Simulation summary

Crystal & Symmetry & System & Theory & Volume [Å3/atom] & lab value \\
\hline
B-type Sc$_{2}$O$_{3}$ & - & -0.75% uniaxial deformation along [001] & r2SCAN & 11.0 & unstrained Sc2O3 (Ia-3): volume = 11.96 Å³/atom (diffraction) \\
Au3AsTe4 & I-42m & +2.25% biaxial strain in the (001) plane & HSE06 & 30.8 & - \\
BaAuSn$_{3}$ & I4mm, no. 107 & - & r2SCAN & 28.6 & volume = 27.75 Å³/atom (293 K, diffraction) \\
Y$_{2}$ZrP$_{3}$ & I4/mmm, no. 139 & +1% biaxial strain parallel to (001) & HSE06 & 21.3 & - \\
CuHg$_{2}$AlSe$_{4}$ & I$\bar{4}$2m, no. 121 & - & LDA & 24.1 & - \\
CoCu & Pm$\bar{3}$m, no. 221 & - & PBEsol & 10.9 & - \\
Li$_{3}$BrICl & Cc, no. 9 & +0.75% biaxial strain parallel to (100) & PBEsol & 25.3 & - \\
BaCuGaSi2 & I-4m2 & - & PBEsol & 19.2 & - \\
ScZrCo$_{4}$ & F$\bar{4}$3m, no. 216 & - & PET-OMat-S (machine-learned potential) & 13.5 & - \\
In$_{2}$AlP$_{2}$As & I$\bar{4}$m2, no. 119 & 1 GPa & r2SCAN & 24.3 & - \\
Ba$_{3}$SrGa$_{4}$Si$_{4}$ & P$\bar{6}$m2, no. 187 & -0.75% uniaxial deformation along [0001] & PET-MAD-S 1.6 (machine-learned potential) & 25.6 & - \\
Sc$_{3}$In$_{3}$Ga$_{2}$N$_{8}$ & P2/m, no. 10 & -1.2% biaxial strain parallel to (010) & PET-OMat-S+D3(BJ) (machine-learned potential) & 11.2 & - \\
SrCa$_{2}$PbTe$_{3}$Se & Pm, no. 6 & - & PBEsol & 31.7 & - \\
Pb$_{3}$CdTeS$_{3}$ & Pmmm, no. 47 & - & SevenNet-l3i5 (machine-learned potential) & 27.7 & - \\
TaSn & Cmmm & - & HSEsol & 22.4 & - \\
CsBrF$_{6}$ & R$\bar{3}$m, no. 166 & - & r2SCAN & 18.8 & CsBrF6 (R-3): volume = 17.48 Å³/atom (diffraction) \\